Simulation summary

r²SCAN+rVV10 predicts that K2BaI4 (space group I-42d) has a cell volume per atom of 41.0 Å^3/atom. r²SCAN predicts that VAuBe4 (space group No. 164) has a cell volume per atom of 10.2 Å^3/atom. HSE gives CuZn2GaTe4 (space group No. 111) a cell volume per atom of 28.3 Å^3/atom. r²SCAN gives SrCu2O2 (space group No. 141) a cell volume per atom of 14.6 Å^3/atom. r²SCAN+rVV10 gives Zn2(BO3)(OH) (space group No. 4) a cell volume per atom of 11.2 Å^3/atom. r²SCAN predicts that RuIrInSn3 (space group No. 25) has a cell volume per atom of 21.3 Å^3/atom. HSE predicts that Hf3Pt3ZnSb2 (space group No. 44) has a cell volume per atom of 20.7 Å^3/atom. r²SCAN+rVV10 gives LaAcCl4F2 (space group No. 187) a cell volume per atom of 24.8 Å^3/atom. GGA-PBE predicts that CuTe (space group F-43m) has a cell volume per atom of 25.6 Å^3/atom. When CuTe (Pmmn) is measured, the volume is 22.45 Å³/atom (diffraction). r²SCAN+D4 gives Hg2TaOF5 (space group No. 2) a cell volume per atom of 17.0 Å^3/atom. r²SCAN gives YPd2Al (space group No. 225) a cell volume per atom of 17.9 Å^3/atom. r²SCAN+rVV10 predicts that antimony(V) chloride (SbCl5) (space group No. 194) has a cell volume per atom of 30.6 Å^3/atom. Experimentally, it has a volume of 32.43 Å³/atom (diffraction). r²SCAN+rVV10 gives NaRaP (space group No. 194) a cell volume per atom of 30.1 Å^3/atom. r²SCAN gives HgSiSe3 (space group C2221) a cell volume per atom of 27.7 Å^3/atom. r²SCAN predicts that Sr2CdSi2O7 (space group No. 113) has a cell volume per atom of 14.8 Å^3/atom. r²SCAN gives Li7Mg4N5 (space group No. 160) a cell volume per atom of 10.3 Å^3/atom.